First-principles data

According to r2SCAN+rVV10, Pb7Sb2F20 (P-1) has an elastic shear modulus of 19 GPa and a Young's modulus of 51 GPa.

According to r2SCAN meta-GGA, Ag2BeGeS4 (I-4) has an electron density-of-states effective mass of 0.25 mₑ, a hole density-of-states effective mass of 3.49 mₑ, a minimum interband spacing to the next-higher band over near-edge electron states of 0.92 eV, an effective electron mass m_n* in the direction of lowest mass of 0.26 mₑ, an electron effective mass in the heaviest direction of 0.26 mₑ and an energy separation between the CBM and the opposite-spin conduction band edge of 0.00 eV.

According to r2SCAN meta-GGA, Be5Te4S (I-4) has an E_f of -0.57 eV/atom.

According to r2SCAN meta-GGA, KCdBr3 (potassium cadmium bromide) (R-3) has a bulk modulus of 21 GPa.

At the r2SCAN meta-GGA level, GdBiCr2O6 (gadolinium bismuth chromium oxide) (Pmc21) shows a bulk modulus of 196 GPa.

According to r2SCANh, Pb4La4Ti7O24 (P-3) has an E_f of -3.09 eV/atom.

According to r2SCAN meta-GGA, Pb2ScSbO6 (Pa-3) has an E_f of -2.04 eV/atom.

According to r2SCAN meta-GGA, YRh(BO3)2 (R-3) (temperature: 300) has a c-axis phonon thermal conductivity κ_ph at T = 300 K (Boltzmann transport equation, r²SCAN meta-GGA) of 12.32 W/mK and a lattice heat conductivity over linear thermal expansivity (λ_lat/α) at 300 K with the r2SCAN functional of 4.26 MW/m.

According to HSE06 hybrid DFT, 3R-CuSCN has a computed band-gap energy of 3.53 eV. When CuSCN (R3m) is measured, the band gap is 3.6 eV (beta, hexagonal (rhombohedral), powder, UV-visible absorption).

According to r2SCAN meta-GGA, AgCuO3 (silver copper oxide) (Cc) has a bulk modulus of 104 GPa.

According to r2SCAN+rVV10, Cs2TlInSb2 (cesium thallium indium antimonide) (P-1) has a computed band-gap energy of 0.84 eV.

At the r2SCAN+U level, Ba8Fe7GaSi4O28 (P1) shows an E_f of -2.67 eV/atom.

According to r2SCAN meta-GGA, SiP (R3m) (carriers: holes, per-atom: 0.1) has a r2SCAN T_c for p-type doping of 0.1 holes per atom of 0.0 K, a superconducting T_c from an anisotropic r2SCAN calculation at a hole concentration of 0.1 per atom of 0.0 K, an e-ph coupling parameter for 0.1 doped holes per atom using the r²SCAN functional of 0.28 and an ω_log (r2SCAN, 0.1 holes/atom) of 18.7 meV.

At the Boltzmann equation in r2SCAN+rVV10 level, Cs2PdC2 (P-3m1) (temperature: 300) shows a r2SCAN BTE lattice thermal conductivity at 300 K, averaged over x, y and z of 5.02 W/mK, a minimum over directions of the lattice thermal conductivity κ_l at 300 K from r2SCAN Boltzmann transport of 1.24 W/mK, a max/min LTC anisotropy at 300 K (DFT-r2SCAN + BTE) of 10.13, a mean ratio of phonon line width to phonon frequency at 300 K (DFT-BTE, r2SCAN) of 3.69 % and an off-diagonal share of the lattice thermal conductivity at 300 K from r2SCAN Boltzmann transport of 3.41 %.

According to r2SCAN meta-GGA, Na2As (P-62m) has a cell volume per atom of 22.2 Å3/atom.

At the r2SCAN meta-GGA level, BaGeO3 (P-1) shows an E_f of -2.49 eV/atom.